Calculated properties

RS-DDH run on BeZnSe2 (I-42d) finished: calculated E_g = 3.76 eV
PBEsol+DMFT run on TiTa2NbC4 (No. 123) finished: largest local d moment surviving at long times in the paramagnet = 0.051 μB, maximum equal-time d-shell moment = 1.652 μB, mass enhancement m*/m = 1.039
MACE-MPA-0 (machine-learned potential) run on MoAl4 (No. 87) finished: average volume per atom = 14.8 Å³ per atom
HISS run on Hf2GaN (No. 194), uniaxial strain ε = +0.5% along [1-100] finished: density of states within about 0.2 eV of the Fermi energy = 0.255 states/eV per atom, strain-induced change in total energy = 0.346 meV per atom, uniaxial stress (+ tensile, − compressive) = 1.412 GPa
mBEEF run on Ba2MgS3 (No. 164) finished: effective mass of electrons = 0.50 m₀
MS-B86bl run on Cu4ZrS4 (No. 121) (remark: doubtful) finished: effective mass of electrons = 0.59 m₀
DFT (LDA) run on tellurium disulfide (TeS2) (No. 166), -3% (0001) biaxial strain (remark: without LO-TO splitting) finished: ω_max(Γ) = 320 cm⁻¹
SevenNet-l3i5 (machine-learned potential) run on TiV4W (No. 216), +2% (001) biaxial strain finished: lowest zone-center optical phonon frequency (negative if imaginary) = 96.51 cm⁻¹
DD-r²SCANH run on CsMg4P3 (P4/mmm) finished: calculated E_g = 2.46 eV
PET-OMat-S (machine-learned potential) run on TaWMo4 (Cmmm), -2% biaxial strain in the (010) plane finished: strain-induced change in total energy = 19.52 meV per atom, mean in-plane stress σ_∥ (positive = tensile) = -9.936 GPa
rVV10 run on Sc2In2Se5S (No. 8) (remark: without LO-TO splitting) finished: ω_max(Γ) = 281 cm⁻¹
SevenNet-0 (machine-learned potential) run on Ti2Pt2GeSi (R3m), -0.75% uniaxial strain along [0001] finished: average volume per atom = 17.5 Å³ per atom
HISS run on W2SeS2Te (No. 1) finished: calculated E_g = 1.38 eV
r²SCAN+D3(BJ) run on TaNb3Se2 (P4mm), +1.5% biaxial strain in the (001) plane (remark: without LO-TO splitting) finished: ω_max(Γ) = 258 cm⁻¹
r²SCAN+D3(BJ)-ATM run on Al4S4BrClI2 (No. 1) finished: E_f = -1.30 eV atom⁻¹
DFT-PBEsol run on NbNi6Cd (No. 123) finished: calculated E_g = 0.00 eV
TASK run on InGaAlN3 (No. 25) finished: harmonic mean of the directional hole effective masses = 0.840 m₀
DFT (r2SCAN) run on IrPd2Al4 (No. 65) finished: average volume per atom = 15.2 Å³ per atom
vdW-DF-C09 run on perovskite potassium tantalate, uniaxial strain ε = -1.2% along [001] finished: average volume per atom = 12.6 Å³ per atom [experiment: unstrained KTaO3 (Pm-3m): volume 12.69 Å³/atom (298 K, diffraction)]
DFT-PBEsol run on HfPdGe (No. 186) finished: resistivity–mean free path product in the basal plane = 37.49 10⁻¹⁶ Ω m², ρλ figure of merit for c-axis transport = 37.33 10⁻¹⁶ Ω m², Poisson's ratio (Voigt–Reuss–Hill average) = 0.312, polycrystalline P-wave velocity = 4.538 km/s, isotropic aggregate V_S = 2.373 km/s, Debye temperature from elastic wave velocities = 307.1 K
DFT (LDA) run on CdY3C (No. 221), lattice fixed to that of MgY3C (remark: doubtful: the average over energy may be far from the value at the Fermi level itself, and can even change the other way) finished: density of states within about 0.2 eV of the Fermi energy = 1.438 states/eV per atom
DFT-PBEsol run on FeCu5Pt2 (I4/mmm) (remark: not the ground state) finished: Poisson's ratio (Voigt–Reuss–Hill average) = 0.331, polycrystalline P-wave velocity = 4.855 km/s, isotropic aggregate V_S = 2.442 km/s, Debye temperature from elastic wave velocities = 352.2 K
DFT-PBEsol run on MgPd3Au2 (No. 164) finished: density of states within about 0.2 eV of the Fermi energy = 0.228 states/eV per atom, Hill-averaged shear modulus G_H = 34.58 GPa, polycrystalline Young's modulus (Hill) = 96.77 GPa, single-crystal elastic constant C11 = 254.7 GPa, single-crystal elastic constant C12 = 129.2 GPa, single-crystal elastic constant C13 = 89.68 GPa
DFT (LDA) run on Mg3RhAl3Si2 (No. 189) finished: density of states within about 0.2 eV of the Fermi energy = 0.377 states/eV per atom
r²SCAN+D3(BJ) run on CdI2-type hafnium ditelluride, P = 0.5 GPa finished: ΔV/V = -1.927 %
PET-OMat-S (machine-learned potential) run on SrMgZn (P4/nmm) finished: E_f = -0.18 eV atom⁻¹
DFT-PBEsol run on CdAlInO4 (No. 74) finished: Hill-averaged shear modulus G_H = 59.21 GPa, polycrystalline Young's modulus (Hill) = 157.6 GPa, maximum zone-centre vibrational frequency of the computational cell = 647.6 cm⁻¹, mixing energy relative to CdAl2O4 and CdIn2O4 in the Fd-3m structure = 31.70 meV per atom, Poisson's ratio (Voigt–Reuss–Hill average) = 0.331, polycrystalline P-wave velocity = 6.124 km/s
DFT-PBEsol run on La2PdCu (No. 38) finished: lowest zone-center optical phonon frequency (negative if imaginary) = 71.26 cm⁻¹, electron-phonon coupling strength λ = 0.783, mean free path of electrons at 300 K = 2.413 nm
SCAN+rVV10 run on Ni5SiAs (P4/mmm), +1% uniaxial strain along [001] finished: density of states within about 0.2 eV of the Fermi energy = 0.498 states/eV per atom
HISS run on MgZr3 (No. 139) finished: lowest zone-center optical phonon frequency (negative if imaginary) = 75.63 cm⁻¹
hybrid DFT (HSE06) run on iron pyrite (FeS2), P = 15 GPa finished: calculated minimum direct band gap = 2.076 eV
WC run on YZr2N3 (No. 139), -0.5% (001) biaxial strain finished: average volume per atom = 12.5 Å³ per atom